Computed values

* WC-type VN [P-6m2, hexagonal], +2% [1-100] uniaxial strain: GGA-PBEsol lattice constant a 2.750 Å, c-axis lattice parameter 2.617 Å, calculated density 6.374 g/cm^3, average nearest-neighbor distance 2.044 Å, distance from vanadium to the closest atom in its first coordination shell 2.044 Å, first-shell V bond distance (max.) 2.061 Å [experiment: unstrained VN (cubic, Fm-3m): density 6.11 g/cm³]
* Pr11Mn4Hg9 [Cmmm, orthorhombic]: GGA-PBE lattice constant a 14.88 Å, cell length b 22.37 Å, c-axis lattice parameter 3.846 Å
* Pt3PdGe4 [Pm, monoclinic], +1% [010] uniaxial strain: r²SCAN lattice constant a 5.742 Å, cell length b 3.722 Å, c-axis lattice parameter 6.146 Å, calculated density 12.41 g/cm^3, average nearest-neighbor distance 2.485 Å, distance from palladium to the closest atom in its first coordination shell 2.485 Å
* ZrCo4Ga8 [I4/mmm, tetragonal]: GGA-PBE lattice constant a 8.428 Å, c-axis lattice parameter 5.151 Å
* InSe, sheet: GGA-PBE lattice constant a 4.091 Å, average nearest-neighbor distance 2.683 Å, vertical height h between the lowest and highest atoms 5.376 Å, distance from indium to the closest atom in its first coordination shell 2.683 Å, first-shell In bond distance (max.) 2.829 Å
* LaScIn6 [P4/mmm], +1.2% biaxial strain in the (001) plane: GGA-PBEsol lattice constant a 4.655 Å, c-axis lattice parameter 9.033 Å, calculated density 7.405 g/cm^3, average nearest-neighbor distance 3.191 Å, distance from indium to the closest atom in its first coordination shell 3.157 Å, first-shell In bond distance (max.) 3.331 Å
* Sn4S5Se3 [Cm, monoclinic], +3% [010] uniaxial strain: PBE+D3(BJ) lattice constant a 24.13 Å, cell length b 3.846 Å, c-axis lattice parameter 6.417 Å, calculated density 5.048 g/cm^3, average nearest-neighbor distance 2.606 Å, distance from tin to the closest atom in its first coordination shell 2.571 Å
* kyanite (Al2SiO5) [P-1, triclinic]: GGA-PBEsol lattice constant a 5.587 Å, cell length b 7.143 Å, c-axis lattice parameter 7.877 Å, calculated density 3.636 g/cm^3, average nearest-neighbor distance 1.725 Å, minimum pair distance r_min around Al sites 1.825 Å [experiment: a = 7.12, b = 7.848, c = 5.574 Å (single crystal, single-crystal X-ray diffraction, on the paper's own axes), density 3.68 g/cm³ (kyanite, mean specific gravity of gem material)]
* NaLiCu2Se2 [Immm, orthorhombic]: GGA-PBEsol lattice constant a 5.480 Å, cell length b 10.12 Å, c-axis lattice parameter 10.81 Å, calculated density 3.491 g/cm^3, average nearest-neighbor distance 2.396 Å, distance from copper to the closest atom in its first coordination shell 2.243 Å
* MgCdSe2 [P3m1, trigonal]: GGA-PBEsol lattice constant a 4.265 Å, c-axis lattice parameter 20.72 Å, calculated density 4.497 g/cm^3, average nearest-neighbor distance 2.594 Å
* IrRhCo2 [R-3m, rhombohedral]: GGA-PBEsol lattice constant a 2.618 Å, c-axis lattice parameter 24.90 Å, calculated density 13.92 g/cm^3, average nearest-neighbor distance 2.565 Å
* m-Ni4B3: GGA-PBE lattice constant a 6.377 Å, cell length b 4.894 Å, c-axis lattice parameter 7.847 Å, calculated density 7.414 g/cm^3, average nearest-neighbor distance 1.987 Å, β (conventional cell) 102.2 ° [experiment: a = 6.428, b = 4.88, c = 7.819 Å (crystal structure refinement, on the paper's own axes), density 7.43 g/cm³ (monoclinic, theoretical density)]
* La2Ag3Cu3Al4 [Amm2, orthorhombic], -1.6% [010] uniaxial strain: r²SCAN lattice constant a 8.683 Å, cell length b 5.331 Å, c-axis lattice parameter 9.551 Å, calculated density 6.760 g/cm^3, average nearest-neighbor distance 2.698 Å, distance from silver to the closest atom in its first coordination shell 2.650 Å
* beta-Si3N4, +1% [1-100] uniaxial strain: GGA-PBE lattice constant a 7.710 Å, c-axis lattice parameter 2.922 Å, calculated density 3.119 g/cm^3, average nearest-neighbor distance 1.747 Å, distance from silicon to the closest atom in its first coordination shell 1.745 Å, first-shell Si bond distance (max.) 1.754 Å [experiment: unstrained Si3N4 (P63/m): density 3.2 g/cm³ (ceramic, hot-pressed, >95% Si3N4); unstrained Si3N4 (β, P63/m): a = 7.61, c = 2.92 Å]
* WMoCSi [Pmm2, orthorhombic], +0.5% (100) biaxial strain: GGA-PBE lattice constant a 2.929 Å, cell length b 3.075 Å, c-axis lattice parameter 5.801 Å, calculated density 10.17 g/cm^3, average nearest-neighbor distance 2.291 Å, distance from molybdenum to the closest atom in its first coordination shell 2.210 Å
* Pb4Mg4S7Se [Cm], +1% biaxial strain in the (100) plane: GGA-PBEsol lattice constant a 16.38 Å, cell length b 8.727 Å, c-axis lattice parameter 6.071 Å, calculated density 4.704 g/cm^3, average nearest-neighbor distance 2.565 Å, distance from magnesium to the closest atom in its first coordination shell 2.442 Å